Calculated properties

ZrGeO4 (space group Cmmm); SevenNet-0+D3(BJ) (machine-learned potential) (remark: without LO-TO splitting); highest-frequency Γ mode without LO–TO splitting 769 1/cm; vs experiment: ZrGeO4 (I41/a): highest zone-centre phonon 802 cm⁻¹ (powder, Raman spectroscopy)